At the HSE06 hybrid DFT level, MnPdNi2 (space group P4/mmm) (remark: doubtful: it relaxed to a cell whose proportions differ from the given one's by over 8%) shows a lowest optical phonon at the zone centre (negative if imaginary) of 144.1 cm⁻¹.

At the SevenNet-0 (machine-learned potential) level, Li₂AlH₅ (space group P4/mmm, No. 123) shows a lowest optical phonon at the zone centre (negative if imaginary) of -569.7 cm⁻¹.

At the HISS level, PdNi₈ (space group I4/mmm, No. 139) (remark: doubtful: the run may have ended in a false, metastable or unconverged electronic or spin state) shows a density of states within about 0.2 eV of the Fermi level of 0.191 states/eV per atom, a spin polarisation near the Fermi level of 10.91 % and a largest spin moment on one atom of 0.965 μB.

According to PET-OMAD-S (machine-learned potential), Ca₂CrMoO₈ (space group I4̄m2, No. 119) has a volume of 14.1 Å³/atom.

According to PET-MAD-S 1.6 (machine-learned potential), Mg3CuAl3Ge2 (space group P-62m) (remark: without LO-TO splitting) has a highest zone-center phonon frequency of 335 cm-1.

According to HSE06 hybrid DFT, BaAu2SnS4 (space group I222) has a formation energy of -0.85 eV/atom.

According to r2SCAN meta-GGA, Ga₃SbTe₂ (space group P3̄m1, No. 164) has a formation energy of -0.13 eV/atom.

At the r2SCAN+D3(BJ) level, CaAgSeBr (space group R3̄m, No. 166) shows a mean electron effective mass of 0.36 m_e.

According to rVV10, V₂SSeTe₂ (space group R3m, No. 160) (on the lattice of Zr2SSeTe2) has a net magnetic moment of 0.34 μB/atom.

At the PET-OMat-S (machine-learned potential) level, PdNi₅ (space group P6̄m2, No. 187) shows a bulk modulus of 192 GPa.

According to r2SCAN meta-GGA, SrZrCu₂Zn₂ (space group P3̄m1, No. 164) (on the lattice of SrZrPt2Zn2) (remark: doubtful) has a Drude plasma energy (along c) of 1.853 eV and a resistivity times mean free path, ρλ (along c) of 52.67 10⁻¹⁶ Ω m².

At the HSE06 hybrid DFT level, Al₃GaS₆ (space group P1, No. 1) (remark: doubtful: it includes the strain energy of another functional's geometry) shows an energy of mixing from Ga2S3 and Al2S3 in the Cc structure of 1.432 meV/atom.

At the DFT (PBEsol) level, C54 TiSi₂ (-2.4% uniaxial strain along [100]) shows a density of states within about 0.2 eV of the Fermi level of 0.369 states/eV per atom, an energy relative to the unstrained cell of 8.193 meV/atom and a uniaxial stress, positive in tension of -8.253 GPa.

According to SCAN, Ba₂TiTaO₆ (space group P4/mmm, No. 123) (remark: doubtful: it includes the strain energy of another functional's geometry) has a formation energy of -3.37 eV/atom.

According to r2SCAN+rVV10, AlBiSe (space group P2₁/m, No. 11) has a formation energy of -0.50 eV/atom.

According to WC, CdZn3O4 (space group R-3m) has a calculated smallest direct gap of 0.300 eV. In experiments on CdZn3O4 (alloy, P63mc), the band gap is 2.46 eV (film, near-band-edge luminescence).